Crystal, Symmetry, Case, Theory, Remark, Result, experimental value
cadmium silicon diarsenide, P-4m2, -, r2SCAN+rVV10, -, shear modulus 30 GPa; Young's modulus 79 GPa, -
LaO(O2), Cmcm, (041) facet, r²SCAN, -, surface energy 0.73 J/m2, -
Sc11Ti13N22, C2/m, -, r²SCAN, -, formation energy -2.00 eV/atom, -
Ag2SiS3, Cc, -, r2SCAN+rVV10, -, volume 20.2 Å³/atom, -
Ti6O11, C2/m, -, r²SCAN, -, density 3.80 g/cm³; energy above competing phases 16 meV/atom; cohesive energy 6.76 eV/atom; states at Fermi level 0.20 per eV per atom, Ti6O11 (P-1): cohesive energy = 6.5652 eV per atom (0 K)
copper germanium telluride, Cc, -, r2SCAN+rVV10, -, computed band gap 0.00 eV, -
InGaS3, Cmc2_1, -, HSE, -, computed band gap 2.77 eV, InGaS3 (P61): band gap = 2.73 eV (imaging spectroscopic ellipsometry)
Ga3Mo6N4, P-6m2, -, r²SCAN, -, formation energy -0.33 eV/atom, -
Ca3CuGa2P3S, R3m, -, r2SCANh, -, computed band gap 0.78 eV, -
BaLa2Ru2Ge2O(001), P4/nmm, -, r²SCAN, -, work function 2.32 eV, -
TiNb3Al8, P4/mmm, -, r²SCAN, -, shear modulus 102 GPa; Young's modulus 244 GPa, -
Ga4Al12SiAs15(110), I-43m, -, r²SCAN, "on the Ga2Al2SiAs3 side of (110), N next to Al, H to Si", barrier to splitting adsorbed NH3 in r2SCAN 0.97 eV; transition-state energy for splitting NH3 in r2SCAN -0.59 eV; energy of NH3's fragments side by side in r2SCAN -1.23 eV, -
TlY3F10, Fm-3m, -, DD-r2SCANH with spin-orbit coupling, -, computed band gap 8.73 eV, -
NaLiGe, R-3m, -, r2SCAN+rVV10, -, bulk modulus 26 GPa, -
Ho2MgGeO6(100), Pca2_1, -, "band alignment (HSE06, as a correction to r2SCAN)", about 0.4 eV less on a face of like energy; 4f levels left out, barrier for holes from GaAs by HSE06 1.81 eV, -
W2Si2SeS7, Pc, -, an optimally tuned hybrid (PBE-based), -, tuned share of exact exchange at short range 6.3 %; spread of the Wannier function that it's tuned on 4.27 Å², -
MgZrN2, P3m1, -, r²SCAN, -, density 4.70 g/cm³; cohesive energy 5.76 eV/atom, -
monoclinic Gd2O3, C2/m, -, r2SCAN+rVV10, the magnetic order is undecided, net magnetic moment 0.00 μB/atom, -
Sr7W5O22, P-1, -, HSE, -, formation energy -2.67 eV/atom, -
TiSi5O12, C2, -, r²SCAN, -, density 2.63 g/cm³; energy above competing phases 32 meV/atom; cohesive energy 6.49 eV/atom, -
HfGa2-type TiAl2(114), -, -, r²SCAN, -, surface energy 1.80 J/m2, -
Mg12As3N5, Ia-3d, -, r2SCAN+rVV10, -, formation energy -0.81 eV/atom, -
Ti4Ta2Sn3C4, P-6m2, -, r²SCAN, -, density 8.46 g/cm³; energy above competing phases 7 meV/atom; cohesive energy 6.49 eV/atom; states at Fermi level 0.38 per eV per atom, -
Y4N2Te3, Pnna, -, r²SCAN, -, net magnetic moment 0.00 μB/atom, -
CuAl2SCl5, Pmna, -, r²SCAN, -, formation energy -1.42 eV/atom, -
CaMgAl2Te2S3, P3m1, -, r2SCAN+rVV10, -, volume 25.4 Å³/atom, -
Ta5CN4, P6_3/mmc, -, r²SCAN, -, volume 10.8 Å³/atom, -
neodymium orthotantalate, P2_1/c, -, HSE, 4f levels left out, computed least direct gap 5.45 eV, -
BaCu2O2, I4_1/amd, -, HSE, -, volume 16.6 Å³/atom, volume = 16.48 Å³/atom (diffraction)
AlCrV2O6, R3, -, HSE, the magnetic order is undecided, net magnetic moment 0.30 μB/atom, -
NiZr2Te4, Pm, spin polarisation off, r²SCAN, -, density 6.01 g/cm³; cohesive energy 4.51 eV/atom; states at Fermi level 0.059 per eV per atom, -
Ti19Ge4N16, R-3m, -, r²SCAN, -, surface energy of the lowest termination of the easiest face 1.02 J/m², -